DFT results

Q: What does hybrid DFT (HSE06) give for WS2 [P63/mmc, hexagonal] (cell parameters taken from WSe2)?
A: The calculated energy band gap is 1.12 eV.
Measurements on unstrained WS2 (2H, P63/mmc) find a band gap of 1.35 eV (single crystal, 300 K, indirect, optical absorption).

Q: What does DFT (PBE) give for rocksalt CrC?
A: The DOS near EF (about ±0.2 eV) is 1.108 states/eV per atom and the average Fermi velocity is 3.051 10⁵ m/s.

Task: estimate the SCAN result for NbAs [I41md, tetragonal].
Answer: cell volume per atom 17.3 Å³ per atom
As measured, NbAs (I41md) has a volume of 17.39 Å³/atom (diffraction).

Q: What does DFT (LDA) give for a two-dimensional structure of Pb2SSe (strained +0.5% along both in-plane axes)?
A: The strain energy per atom is 0.576 meV/atom and the mean normal membrane stress (tension positive) is 0.449 N/m.

Q: What does MACE-MPA-0 (machine-learned potential) give for Ti3VCN3 [Amm2, orthorhombic]?
A: The cell volume per atom is 9.4 Å³ per atom.

Q: What does DFT (PBE) give for VCrSe2 [C2/m, monoclinic] (+2.4% strain along [010], no Poisson relaxation)?
A: The magnetization M is 0.00 Bohr magnetons per atom.

Task: estimate the PBE+D3(BJ) result for CaNTe3 [R-3, rhombohedral].
Answer: enthalpy of formation -0.13 eV/atom

Q: What does DFT (PBE) give for FeNiO2 [C2/m, monoclinic] ((100) biaxial strain, ε∥ = +2%, ε⊥ = 0)?
A: The maximum spin magnetic moment on a single atom is 3.385 Bohr magnetons, the strain energy per atom is 7.124 meV/atom and the half-trace of the in-plane stress tensor (compression negative) is 6.545 GPa.

Task: estimate the hybrid DFT (HSE06) result for BiSbSe2Te [R3m, rhombohedral].
Answer: calculated energy band gap 0.46 eV
As measured, BiSbSe2Te (phase not stated) has a band gap of 0.3 eV (single crystal, approximate, bulk gap of topological insulator).

Q: What does PET-OMat-S (machine-learned potential) give for GaFeO3 [R-3] (-3% uniaxial strain along [1-100])?
A: The cell volume per atom is 10.2 Å³ per atom.

Q: What does DFT (PBEsol) give for Ba3GaPO7 [P63mc]?
A: The average electron effective mass is 0.49 m₀.

Q: What does DFT (PBEsol) give for IrO2 [P42/mnm] (-0.75% biaxial strain in the (001) plane)?
A: The cell volume per atom is 10.5 Å³ per atom.
In the lab, unstrained IrO2 (P42/mnm) shows a volume of 10.68 Å³/atom (diffraction).

Task: estimate the DFT (PBEsol) result for PdNi3Si4 [Pm, monoclinic].
Answer: cell volume per atom 12.5 Å³ per atom

Task: estimate the DFT (PBE) result for Ta2NbC3 [P-6m2, hexagonal].
Answer: DOS near EF (about ±0.2 eV) 0.840 states/eV per atom

Task: estimate the DFT (PBEsol) result for Bi7Br3 [C2/m, monoclinic] (P = 3 GPa).
Answer: cell volume per atom 29.4 Å³ per atom

Task: estimate the DFT (PBE) result for Ag2TaSbO6 [R-3] (+3.6% shear strain between [1-100] and [0001]) (remark: doubtful).
Answer: average electron effective mass 0.29 m₀

Q: What does DFT (PBE) give for Zr4C3N [Pm-3m, cubic] (remark: doubtful: it includes the strain energy of another functional's geometry)?
A: The enthalpy of formation is -1.19 eV/atom.

Task: estimate the DFT (LDA) result for ZrRuSiN [R3m, rhombohedral].
Answer: mass density 7.118 g cm⁻³, mean nearest-neighbour (NN) spacing 2.212 Å, lattice parameter a 3.463 Å, c 15.80 Å and average of the 3 shortest interatomic distances from the Ru site 2.294 Å

Task: estimate the DFT (r2SCAN) result for Ag2Se [Cmce, orthorhombic] (cell parameters taken from Ag2Te).
Answer: DOS near EF (about ±0.2 eV) 0.035 states/eV per atom

Q: What does DFT (LDA) give for GeSiSb2 [R3m, rhombohedral]?
A: The cell volume per atom is 30.6 Å³ per atom.

Task: estimate the DFT (PBE) result for TiSi [Cmmm] (started as Cmmm) (remark: doubtful: it includes the strain energy of another functional's geometry).
Answer: enthalpy of formation -0.52 eV/atom
In experiments on TiSi (orthorhombic, Pnma), the formation enthalpy is -39.2 kcal/mol, or -0.85 eV/atom.

Q: What does PET-OMAD-S (machine-learned potential) give for PbSn4Se5 [I4/mmm, tetragonal]?
A: The enthalpy of formation is -0.46 eV/atom.

Q: What does GW (G0W0@PBE) give for α-NaAlO2?
A: The calculated minimum vertical band gap is 7.348 eV.

Task: estimate the PET-MAD-S 1.6 (machine-learned potential) result for ZnHgSeTe [R3m] (-4.5% biaxial strain in the (10-10) plane).
Answer: cell volume per atom 27.7 Å³ per atom

Q: What does DFT (PBE) give for SnSi5C6 [Cm, monoclinic] (uniaxial strain ε = +1.5% along [001])?
A: The lattice parameter a is 16.52 Å, the b is 3.162 Å, the c is 5.288 Å, the mass density is 3.984 g cm⁻³, the mean nearest-neighbour (NN) spacing is 1.915 Å and the minimum first-shell distance around C is 1.841 Å.

Task: estimate the PBE+D3(BJ) result for SnCdO2 [P4mm, tetragonal].
Answer: mass density 6.412 g cm⁻³, mean nearest-neighbour (NN) spacing 2.217 Å, lattice parameter a 3.960 Å, c 4.345 Å and average of the 4 shortest interatomic distances from the Cd site 2.231 Å

Q: What does DFT (PBE) give for TaCr2CN2 [Amm2, orthorhombic]?
A: The enthalpy of formation is -0.52 eV/atom.

Task: estimate the PBE0@PBE result for MgZnHfSiO6 [R3, rhombohedral].
Answer: calculated minimum vertical band gap 6.617 eV

Q: What does PBE+D3(BJ) give for B2NP [P-6m2, hexagonal] (P = 1 GPa) (remark: without LO-TO splitting)?
A: The highest optical phonon frequency at Γ is 1355 1/cm.

Q: What does revPBE give for Al3P2As [Imm2, orthorhombic] (+2% strain along [001], no Poisson relaxation)?
A: The calculated energy band gap is 1.58 eV.

Q: What does GW (G0W0@PBE) give for rocksalt MgS [Fm-3m, cubic]?
A: The calculated minimum vertical band gap is 5.285 eV.

Task: estimate the DFT (PBEsol) result for Na2Zn2SiSe [P4mm, tetragonal].
Answer: calculated minimum vertical band gap 0.380 eV